| Compound | Symmetry | Functional | Remark | Result | measured |
|---|---|---|---|---|---|
| W₃Nb₃C₅ | Cm | PET-OMAD-S (machine-learned potential) | - | GH 158.6 GPa; E_VRH 404.6 GPa; Poisson's ratio (Hill) 0.276 | - |
| K4CdAs2 | R-3m | PET-OMat-S (machine-learned potential) | - | GH 7.09 GPa; E_VRH 18.19 GPa; c11 25.05 GPa; c12 7.47 GPa; c13 7.46 GPa; c33 31.60 GPa | - |
| GeCSi10 | Cm | GFN1-xTB (tight binding) | - | GH 25.78 GPa; E_VRH 70.82 GPa; Γ-point frequency of the computational cell's topmost phonon branch 602.7 cm-1; Poisson's ratio (Hill) 0.374; Vickers hardness predicted by an empirical model 3.893 GPa; polycrystalline longitudinal elastic wave velocity vl 7.176 km s⁻¹ | - |
| Co₈FeSe₃S₅ | I4mm | PET-OMat-S (machine-learned potential) | - | GH 44.62 GPa; E_VRH 119.3 GPa; Γ-point frequency of the computational cell's topmost phonon branch 413.9 cm-1; alloy formation enthalpy from the Fm3̄m parent compounds FeCo₈S₈ and FeCo₈Se₈ 22.06 meV/atom; Poisson's ratio (Hill) 0.337; polycrystalline longitudinal elastic wave velocity vl 5.469 km s⁻¹ | - |
| BaHfSbBi | R3m | PET-OMat-S (machine-learned potential) | - | GH 24.12 GPa; E_VRH 61.69 GPa; c11 73.81 GPa; c12 22.30 GPa; c13 38.53 GPa; c33 76.11 GPa | - |
| Zr₄Ca₄S₁₁O | P1 | SevenNet-l3i5 (machine-learned potential) | - | GH 30.61 GPa; E_VRH 79.26 GPa; Γ-point frequency of the computational cell's topmost phonon branch 551.8 cm-1; alloy formation enthalpy from the Pnma parent compounds CaZrO₃ and CaZrS₃ 36.33 meV/atom; Poisson's ratio (Hill) 0.295; polycrystalline longitudinal elastic wave velocity vl 5.562 km s⁻¹ | - |
| ordered ZnSnSb₀.₂₅P₁.₇₅ | P1 | MACE-MPA-0+D3(BJ) (machine-learned potential) | - | GH 30.23 GPa; E_VRH 79.88 GPa; Γ-point frequency of the computational cell's topmost phonon branch 338.7 cm-1; alloy formation enthalpy from the I4̄2d parent compounds ZnSnSb₂ and ZnSnP₂ 19.29 meV/atom; Poisson's ratio (Hill) 0.321; polycrystalline longitudinal elastic wave velocity vl 4.916 km s⁻¹ | - |
| WCu₂S₂Se₂ | Cmm2 | PET-MAD-S 1.6+D3(BJ) (machine-learned potential) | - | GH 15.87 GPa; E_VRH 39.74 GPa; Poisson's ratio (Hill) 0.252 | - |
| Si₃GeSn₂ | Imm2 | PET-OMAD-S (machine-learned potential) | - | GH 31.30 GPa; E_VRH 80.46 GPa; Poisson's ratio (Hill) 0.285; Vickers hardness predicted by an empirical model 4.726 GPa; polycrystalline longitudinal elastic wave velocity vl 4.872 km s⁻¹; S-wave velocity of the polycrystalline material 2.670 km s⁻¹ | - |
| MoZr₃C₄ | R3̄m | PET-OMat-S (machine-learned potential) | - | GH 163.7 GPa; E_VRH 400.2 GPa; c11 448.7 GPa; c12 128.6 GPa; c13 142.6 GPa; c33 433.9 GPa | - |
| TaTiC | R3m | PET-OMat-S (machine-learned potential) | - | GH 48.80 GPa; E_VRH 133.8 GPa; c11 314.6 GPa; c12 107.3 GPa; c13 108.5 GPa; c33 279.1 GPa | - |
| In4GaP2As3 | Imm2 | PET-MAD-S 1.6 (machine-learned potential) | - | GH 29.69 GPa; E_VRH 76.50 GPa; Poisson's ratio (Hill) 0.288; Vickers hardness predicted by an empirical model 4.483 GPa; polycrystalline longitudinal elastic wave velocity vl 4.393 km s⁻¹; S-wave velocity of the polycrystalline material 2.396 km s⁻¹ | - |
| La3ScGe3 | P-6m2 | DFT-PBE | - | GH 26.60 GPa; E_VRH 68.84 GPa; c11 95.82 GPa; c12 51.07 GPa; c13 40.40 GPa; c33 62.69 GPa | - |
| ordered Sn₀.₃₇₅Si₀.₆₂₅ | P4̄3m | GFN1-xTB (tight binding) | - | GH 25.41 GPa; E_VRH 68.27 GPa; Γ-point frequency of the computational cell's topmost phonon branch 436.2 cm-1; ΔH_mix from the Fd3̄m end members Si and Sn 145.1 meV/atom; Poisson's ratio (Hill) 0.343; Vickers hardness predicted by an empirical model 3.837 GPa | - |
| CuInSe2 | P-4m2 | DFT (LDA) | doubtful | GH 23.46 GPa; E_VRH 63.19 GPa; c11 107.8 GPa; c12 39.59 GPa; c13 58.69 GPa; c33 88.49 GPa | CuInSe2 (I-42d): shear modulus 21.81 GPa (polycrystal, 295 K, from pulse-echo speeds of sound); CuInSe2 (chalcopyrite, I-42d): Young's modulus 68.8 GPa (ultrasound) |
| Zn₂Hg₂Cd₃Te₇ | R3m | PET-OMat-S+D3(BJ) (machine-learned potential) | - | GH 13.96 GPa; E_VRH 37.62 GPa; c11 62.17 GPa; c12 30.32 GPa; c13 27.87 GPa; c33 72.81 GPa | - |
| ordered Hf₀.₅Zr₃.₅CN₃ | Pm | PET-OMAD-S (machine-learned potential) | - | GH 141.5 GPa; E_VRH 352.9 GPa; Γ-point frequency of the computational cell's topmost phonon branch 620.0 cm-1; alloy formation enthalpy from the R3̄m parent compounds Hf₄CN₃ and Zr₄CN₃ 0.210 meV/atom; Poisson's ratio (Hill) 0.247; polycrystalline longitudinal elastic wave velocity vl 7.247 km s⁻¹ | - |
| Mg4Ir10CoNiB4 | P4/m | PET-OMat-S (machine-learned potential) | - | GH 92.69 GPa; E_VRH 243.9 GPa; Γ-point frequency of the computational cell's topmost phonon branch 585.1 cm-1; alloy formation enthalpy from the P4/mbm parent compounds Mg₂Ir₅NiB₂ and Mg₂Ir₅CoB₂ -0.231 meV/atom; Poisson's ratio (Hill) 0.316; polycrystalline longitudinal elastic wave velocity vl 4.955 km s⁻¹ | - |
| zinc-blende InP | F-43m | SevenNet-0 (machine-learned potential) | - | GH 31.05 GPa; E_VRH 79.12 GPa; c11 94.87 GPa; c12 40.18 GPa; c44 33.79 GPa; Poisson's ratio (Hill) 0.274 | shear modulus 34.3 GPa (isotropic average of measured elastic constants), Young's modulus 86 GPa, C11 101 GPa, C12 56.1 GPa, C44 45.6 GPa, Poisson's ratio 0.369 (zincblende, single crystal, 300 K, stress and transverse strain within {111} plane, from measured elastic constants, ultrasonic wave velocities) |
| NiPdPtCo | P4mm | PET-OMat-S (machine-learned potential) | - | GH 83.52 GPa; E_VRH 215.4 GPa; c11 316.0 GPa; c12 79.20 GPa; c13 130.4 GPa; c33 226.1 GPa | - |
| SnGeSSe | Pmc21 | PET-OMat-S (machine-learned potential) | - | GH 12.86 GPa; E_VRH 31.86 GPa; Poisson's ratio (Hill) 0.238; polycrystalline longitudinal elastic wave velocity vl 2.741 km s⁻¹; S-wave velocity of the polycrystalline material 1.606 km s⁻¹; Debye temperature (elastic) 180.9 K | - |
| Zn₄S₃O | P4̄3m | PET-OMAD-S+D3(BJ) (machine-learned potential) | - | GH 33.39 GPa; E_VRH 89.60 GPa; alloy formation enthalpy from the F4̄3m parent compounds ZnO and ZnS 60.81 meV/atom; Poisson's ratio (Hill) 0.342; polycrystalline longitudinal elastic wave velocity vl 5.466 km s⁻¹; S-wave velocity of the polycrystalline material 2.680 km s⁻¹ | - |
| LaSi₂TaO₈ | I4̄m2 | MACE-MPA-0+D3(BJ) (machine-learned potential) | - | GH 73.28 GPa; E_VRH 194.8 GPa; c11 343.3 GPa; c12 60.86 GPa; c13 127.0 GPa; c33 422.0 GPa | - |
| HfZrSi2S2 | Imma | PET-OMat-S+D3(BJ) (machine-learned potential) | - | GH 102.3 GPa; E_VRH 244.7 GPa; Γ-point frequency of the computational cell's topmost phonon branch 407.4 cm-1; alloy formation enthalpy from the P4/nmm parent compounds ZrSiS and HfSiS 0.792 meV/atom; Poisson's ratio (Hill) 0.196; polycrystalline longitudinal elastic wave velocity vl 6.401 km s⁻¹ | - |